First-principles data

[DFT (PBEsol)] hexagonal Ru2Ni [P6_3/mmc, #194]: density of states within about 0.2 eV of the Fermi level = 1.133 states/eV per atom, Drude plasma energy (mean over directions) = 6.635 eV, Drude plasma energy (in the basal plane) = 6.802 eV, Drude plasma energy (along c) = 6.287 eV, resistivity times mean free path, ρλ (mean over directions) = 5.465 10⁻¹⁶ Ω m², resistivity times mean free path, ρλ (in the basal plane) = 5.488 10⁻¹⁶ Ω m²
[DFT (PBEsol)] trigonal ordered Si0.5Ge0.5 [P-3m1, #164]: volume = 21.4 Å³/atom
[MACE-MPA-0 (machine-learned potential)] LaYAl2O6 [R32] (remark: without LO-TO splitting): highest zone-center phonon frequency = 731 cm-1
[MACE-MPA-0 (machine-learned potential)] Zr3TiO8 [Pmm2]: volume = 11.5 Å³/atom
[optB88-vdW] monoclinic ordered Hf0.5Zr0.5N [C2/m, #12], ε_[100] = +3%, uniaxial: density of states within about 0.4 eV of the Fermi level = 0.318 states/eV per atom
[DFT (PBE)] cubic SrScZnTaO6 [F-43m, #216] (remark: doubtful): hole mass (harmonic mean over directions) = 0.709 m_e
[DFT (PBE)] rhombohedral dimolybdenum nitride (Mo2N) [R-3m, #166], ε_[0001] = -0.75%, uniaxial: calculated band gap = 0.00 eV; vs experiment: unstrained Mo2N (phase not stated): band gap = 0 eV (a metal, no gap)
[DFT (r2SCAN)] SnSi2CGe2 [P3m1], +2% biaxial strain in the (0001) plane: volume = 20.1 Å³/atom
[MACE-MPA-0 (machine-learned potential)] orthorhombic Hf4Ti4Si5 [Cmmm, #65], (001) biaxial strain, ε = +3% (remark: doubtful: it relaxed to a cell whose proportions differ from the given one's by over 8%): volume = 18.5 Å³/atom
[DFT (PBEsol)] monoclinic Pt3PdGe2Si2 [Pm, #6], ε_[001] = +0.8%, uniaxial: density of states within about 0.2 eV of the Fermi level = 0.250 states/eV per atom, energy relative to the unstrained cell = 0.379 meV/atom, uniaxial stress, positive in tension = 1.194 GPa
[DFT (PBE)] zinc blende Si0.5Sn0.5, ε_[111] = +1%, uniaxial: volume = 28.1 Å³/atom
[DFT (r2SCAN)] orthorhombic PdNiGeSi [Pmn2_1, #31]: density of states within about 0.2 eV of the Fermi level = 0.303 states/eV per atom
[DFT (r2SCAN)] orthorhombic SnPbGe2 [Pmm2, #25]: density of states within about 0.2 eV of the Fermi level = 0.141 states/eV per atom
[HSE06+D3(BJ)] monoclinic VNbS4 [P2_1/c, #14]: net magnetic moment = 0.33 μB/atom
[HSEsol] Pb2SSe, sheet, +4% uniaxial strain along a shortest lattice vector (remark: doubtful): ionization energy = 4.67 eV
[MACE-MPA-0 (machine-learned potential)] hexagonal Cu2In2O5 [P6_3/mmc, #194]: volume = 13.2 Å³/atom; vs experiment: Cu2In2O5 (Pna21): volume = 11.85 Å³/atom (diffraction)
[PET-OMat-S (machine-learned potential)] tetragonal Ga3NAs2 [I-4m2, #119]: bulk modulus = 78 GPa
[HSE06@PBE] WGeSiS6 [P2]: calculated smallest direct gap = 0.890 eV
[DFT (r2SCAN)] monoclinic TiWO5 [C2, #5]: volume = 11.2 Å³/atom
[DFT (PBE)] hexagonal ZrSiC2 [P6_3mc, #186]: lowest optical phonon at the zone centre (negative if imaginary) = 20.41 cm⁻¹
[DFT-LDA] cubic Pt3In7 [Im-3m, #229]: calculated band gap = 0.00 eV
[HSE03] orthorhombic BiTaSe4 [Cmmm, #65]: calculated band gap = 0.00 eV
[SevenNet-0 (machine-learned potential)] monoclinic ZrVSe4 [Pc, #7], (001) biaxial strain, ε = -1.2%: volume = 21.6 Å³/atom
[DFT (PBE)] Nb2CN [I4/mmm]: volume = 11.0 Å³/atom
[PET-OMat-S (machine-learned potential)] monoclinic Pd2Au3In2Ge3 [P2/m, #10]: lowest optical phonon at the zone centre (negative if imaginary) = -25.32 cm⁻¹
[DFT (PBE)] cubic perovskite LaScO3 [Pm-3m], on the lattice of LaTiO3: mean distance to the nearest neighbour = 2.141 Å, mean distance from the Sc site to its 6 nearest neighbours = 1.978 Å
[DFT (PBE)] simple cubic elemental bismuth: volume = 35.4 Å³/atom; vs experiment: Bi (R-3m): volume = 35.07 Å³/atom (78 K, diffraction)
[DFT (PBEsol)] orthorhombic AgMg2GaSe4 [Pmn2_1, #31], (010) biaxial strain, ε = +3.6%: calculated band gap = 1.08 eV
[DFT (r2SCAN)] rhombohedral ordered Mg0.5Zn0.5O [R-3m, #166], ε_[0001] = -1.5%, uniaxial: volume = 9.4 Å³/atom
[DFT (PBEsol)] NbWCo6 [P-6m2], spins alternating (0001) planes: density of states within about 0.2 eV of the Fermi level = 1.018 states/eV per atom, largest spin moment on one atom = 0.000 μB
[DFT (PBE)] monoclinic Sn2Ge3SiN8 [Cm, #8]: hole mass (harmonic mean over directions) = 0.859 m_e
[rev-vdW-DF2] cotunnite-type SnCl2 [Pnma]: lattice constant a = 7.707 Å, lattice constant b = 4.385 Å, lattice constant c = 9.191 Å, density = 4.055 g/cm³, mean distance to the nearest neighbour = 2.738 Å, shortest distance from Sn to its first shell of neighbours = 2.708 Å; vs experiment: a = 7.793, b = 4.43, c = 9.207 Å (diffraction, on the paper's own axes), density = 3.95 g/cm³ (orthorhombic, 298 K)